Computed values

We ran anisotropic Eliashberg theory in PBEsol on Al1 La3 (Pm-3m, #221) and found that its critical temperature within the anisotropic Migdal–Eliashberg formalism is 10.5 K. In the lab, it shows a superconducting temperature of 6.06 K (roughly, by heat capacity, on a single crystal).
We ran r2SCAN, for the best-conducting or the mean polarisation on Cs2 O1 Rb1 (P-3m1, #164) and found that its photon energy for an interband contribution of 1 to the imaginary permittivity (light polarized along the best-conducting direction or polarization-averaged) is 0.31 eV.
When Ag1 Al1 Ga1 (F-43m, #216) is calculated with DFT (r2SCAN), the magnetization M is 0.00 μB/atom.
When Tb2Sc3S7 (C2/m) is calculated with DFT (r2SCAN), the transport spin polarization (negative if minority spins dominate) is 0.00 % and the maximum-to-median ratio of the three principal plasma frequencies is 2.2.
When Tl4Pb2Bi (Immm) is calculated with DFT (r2SCAN), the incompressibility is 36 GPa.
We ran DFT (r2SCAN) on B2 Bi1 Fe5 (I4/mcm, #140) and found that its maximum local magnetic moment is 2.52 μ_B, its saturation magnetic polarisation J_s is 0.00 T, its spin polarization ratio at the Fermi energy (absolute value) is 0.00 % and its energy of the lowest non-ferromagnetic order relative to the ferromagnetic state is -10 meV per magnetic atom.
We ran DFT (r2SCAN) on the (01-14) La3 Sb5 Sc3 Te1 surface (P3m1, #156) and found that its surface energy per unit area is 0.54 J/m2.
We ran Meep, on r2SCAN+U with the gap of HSE06 on CuCo2O4 (I41/amd) and found that its ER of the wire-grid polarizer (WGP) at 248 nm is 35.0 dB and its WGP transmittance at 248 nm is 38 %.
We ran hybrid DFT (HSE06) on Mg1 Ni3 O7 (R-3, #148) and found that its calculated E_g^dir is 2.95 eV.
When Ga2 Ge6 Ru2 Te3 (P-6m2, #187) is calculated with DFT (r2SCAN), the incompressibility is 76 GPa.
When the (10-11) Ba6 Co1 O18 Sc2 Ta3 surface (R-3m, #166) (NSP calculation) is calculated with r2SCAN+rVV10, the surface energy per unit area is 1.53 J/m2.
We ran Boltzmann equation in the hybrid HSE06 on rhombohedral LaAlO3 (R-3c) (temperature: 300, grain: 20) and found that its average κ_L at 300 K (HSE06, BTE) is 8.99 W/m-K, its lattice thermal conductivity along the least conductive direction at 300 K (BTE, HSE06) is 8.21 W/m-K, its highest-to-lowest directional ratio of lattice thermal conductivity κ_l at 300 K obtained by solving the BTE with HSE06 is 1.29, its mode-averaged relative phonon linewidth ⟨Γ/ω⟩ (HSE06 + BTE, 300 K) is 2.20 %, its relative weight of the Wigner coherence term in κ_lat at 300 K (BTE with the HSE06 hybrid functional) is 8.00 % and its HSE06 mean lattice thermal conductivity κ_lat at 300 K including boundary scattering in 20 nm grains is 6.1 W/m-K. As measured, LaAlO3 (R-3c) has a thermal conductivity of 11.5 W/(m K) (295 K, dc heated bar).
We ran DFT (r2SCAN) on B4 Mo1 Ti1 (P6/mmm, #191) and found that its shear modulus μ is 225 GPa and its Young's modulus of elasticity is 535 GPa.
We ran r2SCAN+U on Bi2 Co1 Mn1 O6 (C2/c, #15) and found that its maximum local magnetic moment is 2.75 μ_B, its saturation magnetic polarisation J_s is 0.59 T and its energy of the lowest non-ferromagnetic order relative to the ferromagnetic state is 7 meV per magnetic atom.
We ran DD-r2SCANH with spin-orbit coupling on SrPtH3 (C2/c) and found that its calculated VBM–CBM gap is 2.32 eV.
We ran a learned potential, on a structure that the potential relaxed and DFT didn't on Ge1 Ni1 Te1 (P2_13, #198) and found that its volume after relaxation with a machine-learning interatomic potential instead of DFT is 18.27 Å³ per atom, its formation energy from a machine-learning potential on its own relaxed structure without DFT relaxation is -0.208 eV/atom and its MLIP energy above competing phases (MLIP-relaxed structure, no DFT relaxation) is 51 meV per atom.